First-principles data

* hexagonal EuZr(BO₃)₂ (P6₃/m): r²SCAN (remark: the magnetic order is undecided) total magnetic moment per atom 0.7 μB/atom
* BaZrO3 (Imma): r2SCAN+rVV10 cell volume per atom 15 A^3/atom; vs measured: BaZrO3 (Pm-3m): volume 14.73 Å³/atom (diffraction)
* tetragonal FeO(SO₄) (P4/n): r²SCAN ρ_calc 3.67 g/cm³, atomisation energy per atom 4.38 eV per atom, D(EF) 0.17 per eV per atom
* Tl2PtBr4 (P4/mmm): HSE computed band-gap energy 1.9 eV